Task: estimate the HISS result for ordered Ge0.25Si0.75C [P-4m2] (-1.5% uniaxial strain along [001]).
Answer: theoretical energy gap 2.8 eV

Task: estimate the MACE-MPA-0+D3(BJ) (machine-learned potential) result for CsK3Au2Bi2 [Pm].
Answer: V/N 36 Å3/atom

Q: What does M06-SX give for SnBeSeTe [P6_3mc]?
A: The theoretical smallest valence-to-conduction band gap at the same k-point is 2.524 eV.

Q: What does DFT (r2SCAN) give for ordered Al0.5Ga0.5Co [Fm-3m]?
A: The calculated density is 7.840 g/cc, the average distance from each atom to its closest neighbor is 2.453 angstrom, the a-axis length is 5.665 angstrom and the average of the 8 shortest interatomic distances from the Al site is 2.453 angstrom.

Task: estimate the rigid-ion Morse (force field) result for Ca2ZnO3 [C2/m] (remark: without LO-TO splitting).
Answer: top zone-centre optical mode 627 cm^-1

Q: What does DFT (LDA) give for ZrHf2SSe5 [P3m1] (at 1.5 GPa)?
A: The theoretical smallest valence-to-conduction band gap at the same k-point is 0.804 eV.

Q: What does WC give for SrInBi [P3m1]?
A: The lowest optical phonon frequency at Γ (imaginary shown as negative) is 93.61 cm^-1.

Task: estimate the DFT-PBEsol result for Ag2PbSiS2Se2 [Fmm2].
Answer: bulk elastic modulus 50 GPa

Task: estimate the GW (G0W0@HSE06) result for Ba4PbO5 [I4] (+3% biaxial strain in the (001) plane).
Answer: theoretical smallest valence-to-conduction band gap at the same k-point 4.065 eV

Task: estimate the HISS result for Mo2P3 [P-6m2] (+2.25% biaxial strain in the (0001) plane, other dimensions held).
Answer: theoretical energy gap 0.0 eV

Task: estimate the DFT (LDA) result for ScZn2SbS6 [R3].
Answer: theoretical energy gap 0.4 eV

Q: What does DFT (r2SCAN) give for Li3SbSe4 [I-42m]?
A: The V/N is 25 Å3/atom.

Q: What does DFT (LDA) give for Ti5Ge [Cmmm]?
A: The V/N is 15 Å3/atom.

Q: What does DFT-PBEsol give for NaLiBe2Sb2 [P-3m1]?
A: The V/N is 19 Å3/atom.

Task: estimate the r2SCAN+D3(BJ) result for Ga2Te5 [Cmc2_1].
Answer: CBM effective mass 0.31 m₀

Task: estimate the DFT (r2SCAN) result for HfPd2 [I4/mmm].
Answer: V/N 17 Å3/atom

Q: What does DFT (r2SCAN) give for Al3GaO4 [P1] (+1.2% uniaxial strain along [001])?
A: The elastic strain energy is 0.910 meV per atom and the σ_uniaxial (tensile > 0) is 1.650 GPa.

Q: What does DFT (r2SCAN) give for Ga2SbBi [I-42d]?
A: The V/N is 30 Å3/atom.

Task: estimate the PBEsol+DMFT result for Ta5V [Cmmm].
Answer: largest lasting magnetic moment of any d shell in the paramagnetic regime 0.534 μB, maximum equal-time d-shell moment 1.936 μB and mass enhancement m*/m 1.133

Task: estimate the PET-OMat-S (machine-learned potential) result for LaAu2ZnAl [I-4m2].
Answer: bulk elastic modulus 86 GPa

Q: What does HISS give for ordered Sn0.375Ge0.625 [P-4m2] (+1.5% biaxial strain in the (110) plane, other dimensions held)?
A: The theoretical energy gap is 0.0 eV.

Q: What does BEEF-vdW give for La2CoGe [R3m] (on the lattice of La2CoSi)?
A: The theoretical energy gap is 0.0 eV.

Task: estimate the DFT (r2SCAN) result for Mg3ZnO4 [P4/mmm] (-4.5% uniaxial strain along [100], other dimensions held).
Answer: average distance from each atom to its closest neighbor 2.063 angstrom, shortest bond length from O to its first coordination sphere 2.063 angstrom and largest O–ligand distance in the first coordination shell 2.138 angstrom

Q: What does DFT-PBEsol give for MoRu2Si [P4/mmm]?
A: The elastic-constant Debye temperature TD is 535.4 K.

Task: estimate the GW (G0W0@HSE06) result for Li3AuSe2 [R-3c].
Answer: theoretical energy gap 3.7 eV

Task: estimate the DFT (r2SCAN) result for Ta2Pd [P4/nmm] (at 2 GPa).
Answer: a-axis length 3.278 angstrom, length of lattice vector c 9.357 angstrom, calculated density 15.47 g/cc, average distance from each atom to its closest neighbor 2.742 angstrom and average of the 8 shortest interatomic distances from the Ta site 2.814 angstrom

Task: estimate the optPBE-vdW result for Si5C [P3m1].
Answer: lowest optical phonon frequency at Γ (imaginary shown as negative) 105.7 cm^-1

Q: What does PET-MAD-S 1.6 (machine-learned potential) give for Ta2TiCo9 [P-3m1] (+3% biaxial strain in the (0001) plane)?
A: The lowest optical phonon frequency at Γ (imaginary shown as negative) is 101.7 cm^-1.

Q: What does DFT-PBEsol give for BaAg2SnS4 [I222] (-1.2% uniaxial strain along [010]) (remark: without LO-TO splitting)?
A: The top zone-centre optical mode is 342 cm^-1.

Task: estimate the vdW-DF3-opt2 result for CaTe [Pm-3m].
Answer: V/N 29 Å3/atom
As measured, CaTe (Fm-3m) has a volume of 31.93 Å³/atom (diffraction).

Q: What does DFT-PBEsol give for Sc3In2GaN6 [Amm2]?
A: The theoretical smallest valence-to-conduction band gap at the same k-point is 0.912 eV.

Task: estimate the HSE06+D3(BJ) result for InGa5Te3Se3 [Cm].
Answer: theoretical smallest valence-to-conduction band gap at the same k-point 1.608 eV, hole effective mass (harmonic mean over directions) 0.376 m₀, GH 19.36 GPa, VRH Young's modulus 47.98 GPa and Poisson's ratio (Voigt–Reuss–Hill average) 0.239